{"compound": "ordered Mg0.25Cd0.75Se", "space_group": "P-43m", "method": "WC", "directionally averaged hole effective mass (harmonic mean) [m_0]": 0.220}
{"compound": "SbAsSSeI2", "space_group": "Pm", "system": "1 + 1 superlattice", "method": "DFT-LDA", "directionally averaged hole effective mass (harmonic mean) [m_0]": 0.959}
{"compound": "SnHfCl8", "space_group": "P2", "system": "1 + 1 superlattice", "method": "r²SCAN+D3(BJ)", "remark": "doubtful", "directionally averaged hole effective mass (harmonic mean) [m_0]": 2.360}
{"compound": "cubic strontium zirconium oxide", "method": "DFT (r2SCAN)", "remark": "doubtful", "directionally averaged hole effective mass (harmonic mean) [m_0]": 1.278}
{"compound": "ordered In0.75Ga0.25Se0.5S0.5", "space_group": "P3m1", "method": "r²SCAN+D3(BJ)", "directionally averaged hole effective mass (harmonic mean) [m_0]": 0.324}
{"compound": "Pb3CdTe2Se2", "space_group": "P21/m", "system": "2 + 2 superlattice", "method": "DFT (r2SCAN)", "directionally averaged hole effective mass (harmonic mean) [m_0]": 0.241}
{"compound": "ordered Ba0.5Sr0.5Zr0.5Ti0.5O3", "space_group": "Pm", "system": "1 + 1 superlattice", "method": "LAK", "remark": "doubtful", "directionally averaged hole effective mass (harmonic mean) [m_0]": 1.380}
{"compound": "cubic strontium titanium oxide", "method": "DFT (PBEsol)", "remark": "doubtful", "directionally averaged hole effective mass (harmonic mean) [m_0]": 1.126}
{"compound": "ordered Ba0.5Sr0.5Mg2Bi2", "space_group": "P-3m1", "system": "1 + 1 superlattice", "method": "DFT (PBEsol)", "directionally averaged hole effective mass (harmonic mean) [m_0]": 0.089}
{"compound": "ordered PbHf0.5Zr0.5O3", "space_group": "P4mm", "system": "1 + 1 superlattice", "method": "DFT (PBE)", "directionally averaged hole effective mass (harmonic mean) [m_0]": 0.576}
{"compound": "ordered Al0.5Ga0.5P0.25As0.5Sb0.25", "space_group": "Amm2", "system": "1 + 1 superlattice", "method": "DFT (r2SCAN)", "directionally averaged hole effective mass (harmonic mean) [m_0]": 0.195}
{"compound": "Mg2PI", "space_group": "R3m", "method": "GLLB-SC", "remark": "doubtful", "directionally averaged hole effective mass (harmonic mean) [m_0]": 0.586}
{"compound": "SnZrS4", "space_group": "P3m1", "method": "PBE+D3(BJ)", "directionally averaged hole effective mass (harmonic mean) [m_0]": 0.808}
{"compound": "ordered BeI0.5Br1.5", "space_group": "Cm", "method": "rev-vdW-DF2", "directionally averaged hole effective mass (harmonic mean) [m_0]": 2.246}
{"compound": "ordered Ge0.25Si0.75", "space_group": "P3m1", "method": "DFT (PBE)", "directionally averaged hole effective mass (harmonic mean) [m_0]": 0.194}
{"compound": "ordered Ba0.5Sr0.5Hf0.5Zr0.5O3", "space_group": "R-3m", "system": "2 + 2 superlattice", "method": "DFT (PBEsol)", "remark": "doubtful", "directionally averaged hole effective mass (harmonic mean) [m_0]": 1.192}
{"compound": "InGa2N3", "space_group": "P3m1", "method": "AM05", "directionally averaged hole effective mass (harmonic mean) [m_0]": 0.218}
{"compound": "InGaP2", "space_group": "Pmc21", "system": "1 + 1 superlattice", "method": "DFT-LDA", "directionally averaged hole effective mass (harmonic mean) [m_0]": 0.197}
{"compound": "cubic perovskite caesium lead bromide", "method": "DFT (PBEsol)", "directionally averaged hole effective mass (harmonic mean) [m_0]": 0.137, "measured": "CsPbBr3 (Pnma): hole mass 0.26 m_e (angle-resolved photoelectron spectroscopy)"}
{"compound": "calcite-type gallium orthoborate", "space_group": "R-3c", "method": "DFT (PBE)", "remark": "doubtful", "directionally averaged hole effective mass (harmonic mean) [m_0]": 1.433}
{"compound": "SnPbF2I2", "space_group": "P4mm", "method": "SCAN", "remark": "doubtful", "directionally averaged hole effective mass (harmonic mean) [m_0]": 0.929}
{"compound": "ordered Sc0.5Al0.25In0.25N", "space_group": "Pmma", "system": "2 + 2 superlattice", "method": "DFT (PBEsol)", "remark": "doubtful", "directionally averaged hole effective mass (harmonic mean) [m_0]": 0.569}
{"compound": "ordered Mg0.5Zn0.5O", "space_group": "Pmc21", "method": "DFT (PBE)", "remark": "doubtful", "directionally averaged hole effective mass (harmonic mean) [m_0]": 0.900}
{"compound": "Zn6SSe5", "space_group": "Cm", "method": "DFT (r2SCAN)", "directionally averaged hole effective mass (harmonic mean) [m_0]": 0.393}